At the DFT-LDA level, Ag2Al3AuZr3 (P-62m) shows a volume of 18 Å³/atom. According to DFT (PBEsol), NbSn (P213) has a volume of 20 Å³/atom. According to optB86b-vdW, GeNb2Si7W2 (P4mm) has a volume of 14 Å³/atom. According to DFT-LDA, AlBO4Zn (I-4) (at 8 GPa) has a volume of 9 Å³/atom. According to DFT (PBEsol), ScCuSi (P63/mmc) (-0.8% biaxial strain in the (0001) plane) has a volume of 15 Å³/atom. Experiment gives AlTi3 (P63/mmc) a volume of 16.72 Å³/atom (300 K, diffraction). According to HSE06 hybrid DFT, alpha2-AlTi3 has a volume of 16 Å³/atom. According to HISS+SOC, CHfNbSb (P63mc) has a volume of 16 Å³/atom. According to BEEF-vdW, AgAlGa2La (I-4m2) has a volume of 21 Å³/atom. According to rev-vdW-DF2, GeZr2 (I4/mcm) has a volume of 20 Å³/atom. At the OFR2 level, Br6GeSbTl (P312) shows a volume of 34 Å³/atom. According to r2SCAN meta-GGA, Al4Ni3Pt (Im-3m) has a volume of 13 Å³/atom. According to r2SCAN meta-GGA, FeMnSnV (F-43m) (remark: doubtful: a missing or small moment may come from starting with too little spin, or none) has a volume of 13 Å³/atom. When LuVO4 (I41/amd) is measured, the volume is 12.80 Å³/atom (298 K, diffraction). According to BEEF-vdW, scheelite-type LuVO4 (I41/a) has a volume of 12 Å³/atom. According to PBEsol+SOC, Al2AsIn2Sb3 (R3m) has a volume of 30 Å³/atom. According to DFT (PBEsol), CdPb3Se3Te (R3m) has a volume of 31 Å³/atom. At the TM level, Hf4RhZr (P4/mmm) shows a volume of 20 Å³/atom.